Calculated properties

Measurements on KOH (P21/c) find a volume of 14.04 Å³/atom (diffraction). revPBE+D3 gives potassium hydroxide (KOH) in P2₁/c, no. 14 a volume of 13.9 Å³/atom.
In experiments on CuCl (F-43m), the highest zone-centre phonon is 173 cm⁻¹ (single crystal, 80 K, Raman). r²SCAN+D3 gives γ-copper(I) chloride (remark: without LO-TO splitting) a highest zone-center phonon of 168 cm-1.
When MgCr2O4 (Cmcm) is measured, a = 2.851, b = 9.489, c = 9.679 Å (powder, X-ray diffraction, on the paper's own axes). BLYP gives CaTi2O4-type magnesium chromite a lattice constant a of 2.883 Å, a lattice constant b of 9.641 Å and a lattice constant c of 9.856 Å.
In experiments on CsGeI3 (R3m), the band gap is 1.6 eV. QSGW with the vertex gives CsGeI3 in R3m (on the r2SCAN+rVV10 structure) a calculated band gap of 1.54 eV.